Calculated properties

formula & symmetry & case & experiment & method & remark & result \\
\hline
CuNi & Cmmm, No. 65 & - & - & LAK & doubtful: the k-mesh, or the interpolation on it, may be too coarse & N(E) within ~0.2 eV of E$_{F}$ 0.779 states/eV per atom; ⟨v$_{F}$⟩ 3.659 10⁵ m/s \\
chromium diselenide & - & two-dimensional crystal & - & LDA (VWN) & - & N(E) within ~0.2 eV of E$_{F}$ 0.877 states/eV per atom; spin polarization ratio near the Fermi energy 88.86 %; largest local magnetic moment (spin contribution) 2.303 Bohr magnetons \\
MoO$_{2}$S$_{2}$W & P$\bar{6}$m2, No. 187 & (0001) plane strained biaxially by +1% & - & PBE+D3(BJ) & - & N(E) within ~0.2 eV of E$_{F}$ 0.126 states/eV per atom; E(ε) − E(0) 3.199 meV atom⁻¹; average in-plane stress (σ$_{xx}$ + σ$_{yy}$)/2 (tensile > 0) 3.855 GPa \\
CoGe$_{4}$NiPd$_{2}$ & Pm, No. 6 & (001) plane strained biaxially by -1.5% & - & r²SCAN+rVV10 & - & N(E) within ~0.2 eV of E$_{F}$ 0.305 states/eV per atom \\
Heusler AlRu$_{2}$Ti & Fm$\bar{3}$m, No. 225 & - & - & DFT (PBE) & - & N(E) within ~0.2 eV of E$_{F}$ 0.906 states/eV per atom; ⟨v$_{F}$⟩ 3.283 10⁵ m/s; G$_{Hill}$ 92.99 GPa; polycrystalline Young's modulus (Hill) 243.1 GPa; elastic tensor component C$_{11}$ 330.2 GPa; elastic tensor component C$_{12}$ 150.1 GPa \\
B$_{4}$CoCrNi$_{2}$ & Pm, No. 6 & - & - & DFT-LDA & - & N(E) within ~0.2 eV of E$_{F}$ 0.512 states/eV per atom \\
tantalum carbide & P6$_{3}$mc, No. 186 & - & - & DFT (PBE) & doubtful & N(E) within ~0.2 eV of E$_{F}$ 0.365 states/eV per atom \\
SiSn$_{3}$ & R3m, No. 160 & - & - & r2SCAN meta-GGA & doubtful & N(E) within ~0.2 eV of E$_{F}$ 0.035 states/eV per atom \\
Ge$_{9}$Sn & R3m, No. 160 & - & - & DFT (PBE) & doubtful & N(E) within ~0.2 eV of E$_{F}$ 0.038 states/eV per atom \\
Ge$_{2}$Si$_{2}$TaTi & C2, No. 5 & - & - & DFT-LDA & - & N(E) within ~0.2 eV of E$_{F}$ 0.285 states/eV per atom \\
bismuth ferrite & R3m, No. 160 & external pressure of 4 GPa & BiFeO3 (rhombohedrally distorted perovskite, R3c) at ambient pressure: ordered moment = 4.11 μB (single crystal, for Fe) & DFT (PBEsol) & - & N(E) within ~0.2 eV of E$_{F}$ 0.578 states/eV per atom; spin polarization ratio near the Fermi energy -65.87 %; largest local magnetic moment (spin contribution) 2.371 Bohr magnetons \\
Ga4Ge3 & C2/m & - & - & PW91 & - & N(E) within ~0.2 eV of E$_{F}$ 0.408 states/eV per atom \\
Eu$_{2}$STe & P4/mmm, No. 123 & - & - & LAK & doubtful & N(E) within ~0.2 eV of E$_{F}$ 0.387 states/eV per atom; spin polarization ratio near the Fermi energy 88.98 % \\
NbC & P-6m2 & - & - & DFT (PBE) & - & N(E) within ~0.2 eV of E$_{F}$ 0.835 states/eV per atom; ⟨v$_{F}$⟩ 3.576 10⁵ m/s \\
delta-tungsten mononitride & - & (0001) plane strained biaxially by +3% & - & r2SCAN meta-GGA & doubtful: the k-mesh, or the interpolation on it, may be too coarse & N(E) within ~0.2 eV of E$_{F}$ 0.504 states/eV per atom \\
AsInO$_{6}$Pb$_{2}$ & P4/mmm, No. 123 & same cell size and shape as Pb$_{2}$InNbO$_{6}$ & - & DFT-LDA & - & N(E) within ~0.2 eV of E$_{F}$ 0.048 states/eV per atom \\